Compound & Space group & Method & Result & expt. \\
\hline
Zr4GaSnC2 & P-6m2 & SG4 & density of electronic states g(E) within roughly 0.2 eV on either side of the Fermi level 0.300 states/eV per atom & - \\
Pb2UP2O10 & C2/m & DFT (PBEsol) & mean atomic volume 16.5 Å³ per atom & Pb2UP2O10 (P-1): volume = 15.35 Å³/atom (diffraction) \\